Calculated properties

| crystal | symmetry | case | theory | remark | result | experimental value |
|---|---|---|---|---|---|---|
| PtTe2 | - | sheet | DFT (PBE) | - | E_vac − E_CBM 4.1 eV | - |
| Nb7Mo | Pm-3 | - | PET-MAD-S 1.6 (machine-learned potential) | without LO-TO splitting | highest-frequency Γ mode without LO–TO splitting 237 1/cm | - |
| GaGeSbTe₄ | I4̄m2 | - | PET-OMAD-S (machine-learned potential) | - | mean atomic volume 28 Å³/atom | - |
| Cs₂Pb₂BrCl₅ | I4/mmm | - | HSE06@PBE | - | computed lowest direct band-gap energy E_dir 2.483 eV | - |
| LaCo₂B₂ | I4/mmm | +1.6% biaxial strain in the (001) plane | DFT (r2SCAN) | - | electronic DOS in a window of about ±0.2 eV centered on the Fermi energy 0.407 states/eV per atom; strain energy Es 7.007 meV per atom; ⟨σ∥⟩ (tension positive) 5.257 GPa | - |
| HfMoN₂ | P3̄m1 | - | DFT (LDA) | - | mean atomic volume 10 Å³/atom | - |
| VW2MoSe8 | P3m1 | - | DFT (LDA) | - | magnetic moment 0.0 μ_B/atom | - |
| MoP | I41md | - | MACE-MPA-0 (machine-learned potential) | without LO-TO splitting | highest-frequency Γ mode without LO–TO splitting 309 1/cm | MoP (P-6m2): highest zone-centre phonon = 409 cm⁻¹ (single crystal, Raman at room temperature) |
| CdZnSn₂O₆ | R3 | - | DFT (PBE) | - | heat of formation -1.5 eV/atom | - |
| hafnium germanate | Cmmm | - | r2SCAN+D3(BJ) | - | compression modulus 242 GPa | HfGeO4 (I41/a): bulk modulus = 242 GPa (high-pressure angle-dispersive powder X-ray diffraction) |
| In₆P₃AsSb₂ | Pm | - | r2SCAN+rVV10 | doubtful: it includes the strain energy of another functional's geometry | heat of formation -0.3 eV/atom | - |
| Sr₂PdHgO₄ | P4/mmm | - | DFT (LDA) | - | mean atomic volume 17 Å³/atom | - |
| GeSiO₄ | C222₁ | - | DFT (PBEsol) | - | mean atomic volume 15 Å³/atom | - |
| germania | C222₁ | - | DFT (PBE) | - | density 3.405 g/cm³; mean nearest-neighbour distance 1.755 Å; unit-cell edge length a 5.105 Å; b-axis lattice constant 9.148 Å; c-axis length 8.741 Å; mean bond length between the Ge site and its 4 nearest neighbours 1.762 Å | GeO2 (tetragonal, P42/mnm): density = 6.24 g/cm³ |
| TiWO₅ | Pmm2 | on the lattice of HfWO5 | DFT (PBE) | - | CBM effective mass 0.62 mₑ | - |
| tetragonal zircon BVO | - | at 9 GPa | DFT (PBEsol) | - | static dielectric constant 23 | BiVO4 (monoclinic scheelite) at ambient pressure: static permittivity = 68 (ceramic, at microwave frequency) |